Formula	Space group	System	Method	Remark	Result	experiment
hexagonal Re2KRb3O9	P63/mmc	-	r²SCAN	-	E_hull 0.0 meV atom⁻¹; cohesive energy Ec 4.92 eV atom⁻¹; mass per unit volume 5.08 g/cm^3; formation enthalpy with spin-orbit coupling -1.999 eV atom⁻¹	-
orthorhombic AgSbS	Pnma	free carriers (electrons)	HSE06+SOC	-	(S²σ/τ)_max at T = 300 K 12 ×10¹⁰ W/(m K² s); (S²σ/τ)_max at T = 600 K 25 ×10¹⁰ W/(m K² s); (S²σ/τ)_max at T = 900 K 38 ×10¹⁰ W/(m K² s)	-
orthorhombic SrBaGeO4	P212121	free carriers (electrons)	HSE06+SOC	-	S (600 K, doping 1e+18 cm⁻³) -464 uV/K; S (600 K, doping 1e+19 cm⁻³) -269 uV/K; S (600 K, doping 1e+20 cm⁻³) -103 uV/K	-
monoclinic Al4Gd4O11	Pm	600 K	r²SCAN	-	100 × F_cubic/F_harmonic at classical thermal displacements 18; 4ph percentage of the scattering rate of heat-carrying modes 9; percentage contribution of tunneling to thermal conductivity 26	-
orthorhombic InBiBa2Se5	Cmc21	-	r2SCAN+rVV10	-	volume per atom 30.4 Å³/atom	volume = 30.29 Å³/atom (293 K, diffraction)
monoclinic zinc tungstate	P21/c	free carriers (electrons)	r2SCAN+SOC	The undoped crystal's own electrons and holes change the coefficient by 10 μV/K or more up to 10¹⁸ per cm³ at 900 K, and the second set's often at heavier doping and lower temperature too. Those values hang on the gap, and on giving electrons and holes the same relaxation time. r2SCAN usually makes a gap too narrow. HSE06 gives these bands a gap of 2.03 eV	S (300 K, doping 1e+18 cm⁻³) -492 uV/K; S (300 K, doping 1e+19 cm⁻³) -299 uV/K; S (300 K, doping 1e+20 cm⁻³) -134 uV/K; S (300 K, doping 1e+21 cm⁻³) -25 uV/K	-
rhombohedral Au3AgS2	R-3m	-	r2SCAN+rVV10	has imaginary modes	minimum phonon frequency (negative if imaginary) -10 cm^-1; frequency of the highest phonon mode 396 cm^-1; zone-center wavenumber νLO of the highest longitudinal mode 395 cm^-1	-
SnV4O12	C2	-	r²SCAN	-	average frequency weighted by the Sn partial VDOS 191 cm^-1; average frequency weighted by the V partial VDOS 403 cm^-1; average frequency weighted by the O partial VDOS 436 cm^-1	-
cubic potassium hexachlorotechnetate	Fm-3m	-	HSE	-	ε∞ 3.19; index of refraction (n) 1.79; optical anisotropy Δn 0.000; sub-bandgap reflectance 0.080; high-frequency polarizability α∞ 23.1 Å³ per formula unit	-
Li2TaNbO6	R3	holes	HSE06+SOC	-	S (600 K, doping 1e+18 cm⁻³) 826 uV/K; S (600 K, doping 1e+19 cm⁻³) 628 uV/K; S (600 K, doping 1e+20 cm⁻³) 431 uV/K; S (600 K, doping 1e+21 cm⁻³) 245 uV/K	-
FeCo3	Fm-3m	at 600 K	r²SCAN	-	100 × F_cubic/F_harmonic at classical thermal displacements 20; 4ph percentage of the scattering rate of heat-carrying modes 30; percentage contribution of tunneling to thermal conductivity 3	-
rhombohedral Ga2Mg3Se6	R3	-	r2SCAN and r2SCAN+rVV10	signs depend on the cell's orientation	EO coefficient r11 -2.44 pm/V; EO coefficient r33 -2.06 pm/V; EO coefficient r51 0.55 pm/V; EO coefficient r13 0.43 pm/V; EO coefficient r41 0.15 pm/V; EO coefficient r22 -0.12 pm/V	-
orthorhombic ZrY3N4	Cmmm	-	r²SCAN	-	superconducting gap parameter Δ 0.024 meV; superconducting London penetration depth 48 nm; ξ 5900 nm; electronic heat capacity coefficient renormalised by electron-phonon coupling 3.8 mJ/(K² mol of formula units); density of states at the Fermi level for both spins 0.15 per eV per atom; plasma energy ħω_p 4.8 eV	-
MgHgSe2	Pmn21	-	r2SCAN+rVV10 and r2SCAN	-	strongest IR peak position 273 cm^-1; integrated molar absorption coefficient of the strongest IR band 236 km/mol; total IR intensity 948 km/mol; highest polar LO phonon frequency 309 cm^-1	-
Sn4Se3S	Pm	-	r2SCAN+rVV10 and r2SCAN	-	stiffness matrix element C44 20.5 GPa; stiffness matrix element C55 21.8 GPa; stiffness matrix element C66 35.9 GPa; stiffness matrix element C15 0.8 GPa; stiffness matrix element C25 0.4 GPa; stiffness matrix element C35 0.5 GPa	-
orthorhombic tellurium trioxide	Pnma	600 K	r²SCAN	-	100 × F_cubic/F_harmonic at classical thermal displacements 19; 4ph percentage of the scattering rate of heat-carrying modes 5; percentage contribution of tunneling to thermal conductivity 3	-